Simulation summary

Within SCAN, PbAl2TiO6 (space group P4/mmm) (on the lattice of PbAl2HfO6) (remark: doubtful) is found to have a hole effective mass m<sub>h</sub>* harmonically averaged over directions of 0.411 m0.

Within GGA-PBE, Mg<sub>3</sub>Se<sub>2</sub>S (space group Cmc2<sub>1</sub>, No. 36) is found to have a calculated minimum direct energy gap of 2.878 eV.

Within PBE+D3(BJ), WMoP2Cl2 (space group P-6m2, hexagonal) is found to have a N(E) within ~0.2 eV of E<sub>F</sub> of 0.679 states/eV per atom.

Within MACE-MPA-0 (machine-learned potential), Au<sub>3</sub>Ba<sub>2</sub>Sb<sub>3</sub>O<sub>8</sub> (space group R32, No. 155) (remark: without LO-TO splitting) is found to have a highest-frequency Γ mode without LO–TO splitting of 347 cm⁻¹.

Within r2SCAN+rVV10, LiInO2 (space group I41/amd) (-3% biaxial strain in the (001) plane) is found to have an atomic volume of 10.7 Å³ per atom.

Within r²SCAN, GeScSbSe<sub>2</sub>Te<sub>2</sub> (space group I-4m2, No. 119) (-2.4% uniaxial strain along [001]) is found to have an E<sub>strained</sub> − E<sub>unstrained</sub> of 6.896 meV/atom and a uniaxial stress (tension positive) of -3.318 GPa.

Within GGA-PBEsol, TaSbS<sub>5</sub> (space group I4mm, No. 107) is found to have an atomic volume of 32.8 Å³ per atom.

Within GGA-PBE, Si4CGe3 (space group Pm) (+3.6% uniaxial strain along [001]) is found to have a calculated band gap of 0.00 eV.

GeSi<sub>5</sub>C<sub>5</sub>Sn (space group P3m1, No. 156) was studied in rev-vdW-DF2, where its atomic volume equals 13.0 Å³ per atom.

Bi2FeAlO6 (space group R3) (+1.6% biaxial strain in the (11-20) plane) was studied in GGA-PBE, where its atomic volume equals 12.6 Å³ per atom.

Within GGA-PBE, YSc (space group R-3m, No. 166) is found to have a mean Fermi velocity ⟨v<sub>F</sub>⟩ of 2.630 10⁵ m/s.

Ge<sub>3</sub>C (space group C2/m, No. 12) was studied in GGA-PBE, where its formation energy equals 0.43 eV atom⁻¹.

AlZrB<sub>4</sub> (space group Pmmm, No. 47) was studied in PET-MAD-S 1.6 (machine-learned potential), where its formation energy equals -0.49 eV atom⁻¹.

Sr<sub>2</sub>N (space group R-3m, No. 166) was studied in PBE+D3(BJ), where its atomic volume equals 28.6 Å³ per atom.

ZrHf<sub>2</sub>S<sub>3</sub>Se<sub>3</sub> (space group P3m1, No. 156) (-1.5% biaxial strain in the (0001) plane) was studied in rev-vdW-DF2, where its E<sub>strained</sub> − E<sub>unstrained</sub> equals 4.474 meV/atom and its mean in-plane stress σ<sub>∥</sub> (positive = tensile) equals -1.998 GPa.

MgTe<sub>2</sub> (space group P6<sub>3</sub>/mmc, No. 194) was studied in GGA-PBEsol, where its N(E) within ~0.2 eV of E<sub>F</sub> equals 0.180 states/eV per atom.

Measurements on NbLiO3 (trigonal, R3c) find a band gap of 4.0 eV. NbLiO<sub>3</sub> (space group C2/c, No. 15) was studied in PBE0@PBE, where its calculated band gap equals 6.34 eV.

TiHfN<sub>2</sub> (space group P4/mmm, No. 123) was studied in GGA-PBEsol, where its volumetric mass density equals 10.11 g/cc, its average nearest-neighbor distance ⟨d<sub>NN</sub>⟩ equals 2.183 Å, its a-axis lattice constant equals 3.094 Å, its unit-cell edge length c equals 4.366 Å and its mean bond length between the Ti site and its 6 nearest neighbours equals 2.186 Å.

Nb<sub>7</sub>HfN<sub>8</sub> (space group P2/m, No. 10) was studied in GGA-PBE, where its N(E) within ~0.4 eV of E<sub>F</sub> equals 0.404 states/eV per atom.

Ga<sub>6</sub>SbPTe<sub>4</sub> (space group C2/m, No. 12) was studied in PET-MAD-S 1.6 (machine-learned potential), where its G<sub>VRH</sub> equals 30.10 GPa, its Young's modulus E in the Hill approximation equals 76.37 GPa, its polycrystalline Poisson's ratio ν (Hill average) equals 0.269, its longitudinal sound speed in the polycrystalline material equals 3.850 km/s, its polycrystalline transverse sound velocity equals 2.166 km/s and its θ<sub>D</sub> from the mean sound velocity equals 251.1 K.

When MnBaF4 (Cmc21) is measured, a = 4.237, b = 15.17, c = 6.021 Å (296 K, diffraction, on the paper's own axes). When MnBaF4 (orthorhombic, Cmc21) is measured, the density is 4.72 g/cm³ (direct measurement). Within r²SCAN, MnBaF<sub>4</sub> (space group Cmc2<sub>1</sub>, No. 36) (no spin) is found to have an a-axis lattice constant of 4.101 Å, a lattice constant b of 14.32 Å, a unit-cell edge length c of 5.790 Å, a volumetric mass density of 5.241 g/cc and an average nearest-neighbor distance ⟨d<sub>NN</sub>⟩ of 2.079 Å.

Within GGA-PBE, Al<sub>3</sub>InO<sub>6</sub> (space group R3, No. 146) is found to have a calculated band gap of 3.77 eV.

Within PET-MAD-S 1.6 (machine-learned potential), Ti<sub>3</sub>ZrN<sub>4</sub> (space group Cmmm, No. 65) (-0.8% biaxial strain in the (001) plane) is found to have an atomic volume of 10.1 Å³ per atom.

Within MEAM (force field), L12 Ni3Mn (space group Pm-3m) is found to have a lowest optical-branch frequency at the BZ center (negative for an imaginary mode) of 212.7 cm⁻¹.